[r²SCAN+rVV10] Sc3Te2Y (C2/m, no. 12): μ_0M_s = 0.084 T, spin polarization P at the Fermi energy = -8 %
[r2SCAN meta-GGA] FeZn3 (P63/mmc, no. 194): μ_0M_s = 0.24 T, spin polarization P at the Fermi energy = -11 %
[r2SCAN meta-GGA] full-Heusler Co2SnZr: μ_0M_s = 0.38 T, spin polarization P at the Fermi energy = 100 %; vs measured: saturation moment per atom 0.45 μB (polycrystal, SQUID magnetometry)
[r²SCAN+rVV10] Ac3S8Tl3U (R-3m, no. 166): μ_0M_s = 0.049 T
[r2SCAN meta-GGA] SrNpO4 (C2/m): μ_0M_s = 0.14 T
[r2SCAN meta-GGA] Cu4NiPd7 (P-1, no. 2): μ_0M_s = 0.14 T, spin polarization P at the Fermi energy = -43 %
[r2SCAN meta-GGA] Ni3AuN (Pm-3m): μ_0M_s = 0.18 T, spin polarization P at the Fermi energy = -43 %
[r2SCAN meta-GGA] Co4FeMn5 (P4/mmm, no. 123): μ_0M_s = 1.78 T, spin polarization P at the Fermi energy = 65 %
[r²SCAN+rVV10] YZrSb (I4/mmm): μ_0M_s = 0.052 T, spin polarization P at the Fermi energy = -21 %
[r²SCAN+U+rVV10] Br5NiRb2 (I4mm, no. 107): μ_0M_s = 0.044 T
[r2SCAN meta-GGA] As4Co4Hf3 (Pm, no. 6): μ_0M_s = 0.24 T, spin polarization P at the Fermi energy = -54 %
[r2SCAN meta-GGA] CrGaRhZn (F-43m, no. 216): μ_0M_s = 0.70 T, spin polarization P at the Fermi energy = -15 %
[r2SCAN meta-GGA] Na3O12Pu4 (P-1, no. 2): μ_0M_s = 0.21 T
[r2SCAN meta-GGA] BaCe2CuS5 (I4/mcm, no. 140): μ_0M_s = 0.057 T
[r²SCAN+U] TlPuSn2Cl8 (P-1): μ_0M_s = 0.15 T
[r2SCAN meta-GGA] Co3Ni3Pt (P63/m, no. 176): μ_0M_s = 1.23 T, spin polarization P at the Fermi energy = -68 %